Calculated properties

Within DFT (PBEsol), BAlP2 in P3m1, #156 is found to have a mass density of 2.625 g cm⁻³, an average nearest-neighbor distance of 2.080 Å, a unit-cell edge length a of 3.488 Å, a unit-cell edge length c of 5.988 Å and an average B-site bond length (4 nearest neighbors) of 2.072 Å. SnBa in Cmcm, #63 was studied in DFT (PBEsol), where its near-Fermi-level density of states (DOS, window half-width ≈ 0.2 eV) equals 0.393 states/eV per atom, its mean carrier speed at the Fermi energy equals 3.378 10⁵ m/s, its direction-averaged Drude plasma frequency equals 1.838 eV and its orientation-averaged ρλ product equals 61.18 10⁻¹⁶ Ω m². Within DFT-LDA, rocksalt CaSe is found to have a cell volume per atom of 24.4 Å3/atom. ZrHfCSi in P4/mmm, #123 was studied in r2SCAN meta-GGA, where its near-Fermi-level density of states (DOS, window half-width ≈ 0.2 eV) equals 0.154 states/eV per atom and its mean carrier speed at the Fermi energy equals 4.997 10⁵ m/s. Within DFT (PBE), PbLi8O6 in R-3, #148 is found to have an electron effective mass of 0.68 m0. Within DFT (PBEsol), Sr4Te3O in Pm-3m, #221 (remark: doubtful: the cell and its end members may not have kept one structure) is found to have a mixing energy relative to SrO and SrTe in the Fm-3m structure of 357.7 meV per atom. cubic Laves phase Mo2Zr (+2.4% biaxial strain in the (001) plane, other dimensions held) was studied in DFT (PBEsol), where its electrical resistivity at 300 K equals 14.8 uOhm cm. RbO3Cl in R3m, #160 was studied in HSE06 hybrid DFT, where its calculated band gap equals 6.85 eV. Within PET-OMat-S (machine-learned potential), PtAg2Cl6 in Fm-3m, #225 is found to have a formation energy per atom of -0.50 eV per atom. GaInN2 in P3m1, #156 was studied in DFT (PBEsol), where its incompressibility equals 156 GPa. B2 YMg was studied in AM05, where its near-Fermi-level density of states (DOS, window half-width ≈ 0.2 eV) equals 1.241 states/eV per atom, its mean carrier speed at the Fermi energy equals 2.947 10⁵ m/s, its direction-averaged Drude plasma frequency equals 3.836 eV and its orientation-averaged ρλ product equals 11.22 10⁻¹⁶ Ω m². Al3Hf in Fmmm, #69 was studied in DFT (PBEsol), where its incompressibility equals 113 GPa. As measured, PbCl2 (orthorhombic, Pnma) has a band gap of 4.86 eV (5 K, from n=1 and n=2 excitons, assumed hydrogenic, exciton series). PbCl2 in Fm-3m, #225 was studied in HSE06@PBE, where its calculated smallest direct gap equals 5.191 eV. Measurements on MoWC2 (hexagonal, P-6m2) find a band gap of 0 eV (a metal, no gap). Within WC, MoWC2 in P-6m2 is found to have a calculated band gap of 0.00 eV. Within DFT (PBEsol), Hf2ZrC2N in P-3m1 is found to have an electrical resistivity at 300 K of 10.5 uOhm cm. When unstrained MgB2 (P6/mmm) is measured, the plasma energy is 6.3 eV (in the basal plane, 295 K, ellipsometry and reflectivity). AlB2-type MgB2 (-1.5% uniaxial strain along [11-20], other dimensions held) was studied in DFT (PBEsol), where its near-Fermi-level density of states (DOS, window half-width ≈ 0.2 eV) equals 0.228 states/eV per atom, its mean carrier speed at the Fermi energy equals 8.563 10⁵ m/s, its direction-averaged Drude plasma frequency equals 7.170 eV, its orientation-averaged ρλ product equals 8.843 10⁻¹⁶ Ω m², its strain energy equals 2.809 meV per atom and its σ (uniaxial, tension positive) equals -6.609 GPa. Within DFT (PBEsol), HgAl2Te4 in I-4 is found to have a VRH shear modulus G of 17.39 GPa, an aggregate Young's modulus Y (VRH) of 43.82 GPa, a C11 of 44.88 GPa, a C12 of 19.40 GPa and a C13 of 25.02 GPa. When InAgCs2Br6 (Fm-3m) is measured, the optical gap is 2.36 eV (powder, diffuse reflectance). double perovskite InAgCs2Br6 was studied in HSE06 hybrid DFT, where its calculated smallest direct gap equals 1.362 eV. Within HSE06@PBE, InCl in Fm-3m, #225 is found to have a calculated band gap of 1.97 eV. Within MS2, TiTaNbC3 in I4mm (remark: doubtful: it includes the strain energy of another functional's geometry) is found to have a formation energy per atom of -0.72 eV per atom. Within DFT (PBE), A15 GaMo3 is found to have a near-Fermi-level density of states (DOS, window half-width ≈ 0.2 eV) of 0.448 states/eV per atom. InB3P4 in I-42m, #121 was studied in DFT-LDA, where its calculated smallest direct gap equals 0.572 eV. HfSiC2 in R3m, #160 (-2% uniaxial strain along [0001]) was studied in optB88-vdW (remark: doubtful), where its harmonic average of the effective mass of holes over crystal directions equals 1.342 m0. ZnBeSe2 in P-4m2, #115 was studied in DFT (PBEsol), where its incompressibility equals 73 GPa.